{"compound": "YMn8Zn3", "space_group": "No. 141", "method": "PBE", "unit cell dimension a [Å]": 9.910, "unit-cell parameter c [Å]": 6.483}
{"compound": "Co3NiSi4", "space_group": "No. 146", "system": "-3% biaxial strain in the (0001) plane, other dimensions held", "method": "WC", "theoretical band-gap energy [eV]": 0.00}
{"compound": "ScNbFe4", "space_group": "No. 187", "method": "PET-OMat-S (machine-learned potential)", "arithmetic mean of the Voigt and Reuss shear moduli [GPa]": 61.78, "VRH-averaged elastic modulus E [GPa]": 157.7, "elastic modulus C11 [GPa]": 201.7, "elastic modulus C12 [GPa]": 67.74, "elastic modulus C13 [GPa]": 72.77, "elastic modulus C33 [GPa]": 229.5}
{"compound": "LaInGa", "space_group": "No. 187", "system": "+1.5% biaxial strain in the (10-10) plane", "method": "PET-OMat-S (machine-learned potential)", "cell volume per atom [Å³ per atom]": 27.5}
{"compound": "Ti4Ta3VC8", "space_group": "C2/m", "system": "+1.2% uniaxial strain along [001]", "method": "PBE", "remark": "doubtful: the average over energy may be far from the value at the Fermi level itself, and can even change the other way", "DOS near E_F (about ±0.4 eV) [states/eV per atom]": 0.353}
{"compound": "BaSc2SnO6", "space_group": "No. 155", "method": "PBEsol", "ρ_calc [g/cm3]": 5.529, "average distance from each atom to its closest neighbor [Å]": 2.050, "unit cell dimension a [Å]": 5.670, "unit-cell parameter c [Å]": 14.30, "⟨d_NN⟩ (Sc site, 6-fold coordination) [Å]": 2.120}
{"compound": "Y2NiAlO6", "space_group": "No. 148", "method": "SevenNet-0 (machine-learned potential)", "wavenumber of the lowest-lying optical phonon at the Brillouin zone centre (negative if imaginary) [cm-1]": -76.39}
{"compound": "MnFePtNi", "space_group": "No. 47", "system": "-1.5% uniaxial strain along [100]", "method": "TPSS", "DOS near E_F (about ±0.2 eV) [states/eV per atom]": 1.009, "spin polarization ratio near the Fermi energy [%]": -52.72, "largest local spin magnetic moment μ_spin [μ_B]": 3.406}
{"compound": "ordered W0.5Mo0.5Te2", "space_group": "No. 187", "method": "LDA", "arithmetic mean of the Voigt and Reuss shear moduli [GPa]": 38.91, "VRH-averaged elastic modulus E [GPa]": 91.21, "elastic modulus C11 [GPa]": 147.2, "elastic modulus C12 [GPa]": 30.94, "elastic modulus C13 [GPa]": 14.51}
{"compound": "WMoSe4", "space_group": "P-6m2", "system": "-0.75% biaxial strain in the (0001) plane", "method": "LDA", "theoretical E_g^dir [eV]": 1.470, "observed": "unstrained WMoSe4 (alloy, P63/mmc): smallest direct gap 1.6 eV (80 K, reflectance)"}
{"compound": "YBaCuRuO5", "space_group": "No. 99", "method": "SCAN", "theoretical band-gap energy [eV]": 0.00}
{"compound": "ordered Sn0.5Ge0.5Sb2Te4", "system": "isolated sheet, +2% uniaxial strain along a shortest lattice vector, other dimensions held", "method": "PBE", "directional harmonic mean hole mass ⟨1/m_h*⟩⁻¹ [m_e]": 0.433, "strain energy [meV/atom]": 2.078, "in-plane uniaxial stress (+ tensile, − compressive) [N/m]": 1.591}
{"compound": "LiInBr2I2", "space_group": "No. 10", "method": "GW (G0W0 from PBE)", "theoretical E_g^dir [eV]": 3.030}
{"compound": "Pb2MgSeTe2", "space_group": "No. 156", "system": "at 3 GPa", "method": "r²SCAN+D3(BJ)", "arithmetic mean of the Voigt and Reuss shear moduli [GPa]": 30.04, "VRH-averaged elastic modulus E [GPa]": 77.95, "elastic modulus C11 [GPa]": 97.48, "elastic modulus C12 [GPa]": 40.91, "elastic modulus C13 [GPa]": 51.85}
{"compound": "Ce2NAs", "space_group": "No. 156", "method": "PBEsol", "ΔH_f [eV per atom]": -0.87}
{"compound": "Sc2GaN3", "space_group": "P-3m1", "method": "PBE", "⟨ε_∞⟩": 9.598}